Simulation summary

According to a hybrid's calculation of manganese's light (HSE06 ΔSCF on r²SCAN+U's structure, scaled to measurement), CdClF (space group P4/nmm) (ion: Mn2+) has a Mn²⁺ photoluminescence (PL) energy of 1.95 eV.
At the HSE (32% exact exchange) level, Sn in Al31Ga16B1N48 shows an energy relative to the unstrained binaries of 44 meV per cation.
At the VASP (PBEsol with hybrid band edges) level, Si, doped with 10^19.4 cm⁻³ Ga, grown at 1200 °C (remark: in holes, at the solubility limit) shows a base-10 logarithm of the doping limit per cm³ of 20.04.
At the PBE level, TiSb<sub>2</sub> (space group #140) shows a crystal density of 7.37 g/cm^3, a decomposition energy ΔE<sub>d</sub> (compound minus competing phases) of -52 meV atom⁻¹, a cohesion energy of 3.95 eV/atom and a DOS(E<sub>F</sub>) of 0.23 per eV per atom.
At the r²SCAN+rVV10 level, Cs<sub>2</sub>Ta<sub>3</sub>SnSb<sub>4</sub> (space group #166) shows an E<sub>form</sub> of -0.40 eV/atom.
According to vdW-DF3-opt2, CsAs<sub>4</sub>O<sub>6</sub>I (space group #191) has an average volume per atom of 19.9 Å³/atom.
According to r2SCAN, a (001)-oriented surface of Pt<sub>11</sub>Zn<sub>5</sub> (space group #10) has a surface energy of 1.40 J m-2.
According to r2SCAN, In<sub>2</sub>Hf<sub>4</sub>N<sub>3</sub> (space group #166) has a magnetic moment of 0.00 μB per atom.